## HfTi3O8 (space group P-4m2)
PET-MAD-S 1.6 (machine-learned potential) results
volume per atom: 10.2 Å³ per atom

## monoclinic Mo3S5Se (space group Cm)
MACE-MPA-0+D3(BJ) (machine-learned potential) results
volume per atom: 18.0 Å³ per atom

## A7 antimony
PET-MAD-S 1.6 (machine-learned potential) results
volume per atom: 31.7 Å³ per atom
experiment: volume 29.99 Å³/atom (78 K, diffraction)

## BiSbS3 (space group Cm)
PBE+D3(BJ) results
volume per atom: 24.2 Å³ per atom

## monoclinic Br4Cl4HfZr (space group P2)
PET-OMAD-S+D3(BJ) (machine-learned potential) results
volume per atom: 27.7 Å³ per atom

## tetragonal GeO4Si (space group P-421m)
rigid-ion Morse (force field) results
volume per atom: 8.9 Å³ per atom

## monoclinic Ge4S2SeTe (space group Cm)
DFT (LDA) results
volume per atom: 21.7 Å³ per atom

## Hf3CoRu2B3 (space group Amm2)
DFT-PBEsol results
volume per atom: 12.3 Å³ per atom

## D03 Fe3Ga
DFT-PBEsol results
volume per atom: 11.6 Å³ per atom
experiment: Fe3Ga (Pm-3m): volume 12.67 Å³/atom (diffraction)

## monoclinic CdCuMg2O6Zn2 (space group Cm)
DFT-PBE results
volume per atom: 12.9 Å³ per atom

## orthorhombic GeSn (space group Pmma)
DFT-PBEsol results
volume per atom: 28.6 Å³ per atom

## face-centered cubic magnesium
PET-OMAD-S (machine-learned potential) results
volume per atom: 22.5 Å³ per atom
experiment: Mg (P63/mmc): volume 23.24 Å³/atom (diffraction)

## cubic Se3Te (space group Im-3m)
DFT-PBEsol results
volume per atom: 23.9 Å³ per atom

## trigonal CGe2Si3 (space group P3m1)
DFT-PBEsol results
volume per atom: 17.4 Å³ per atom

## Al2SeS (space group R3m)
PBE+D3(BJ) results
volume per atom: 22.9 Å³ per atom

## tetragonal strontium titanate
r2SCAN+D3(BJ)-ATM results
volume per atom: 11.8 Å³ per atom
experiment: volume 11.84 Å³/atom (diffraction)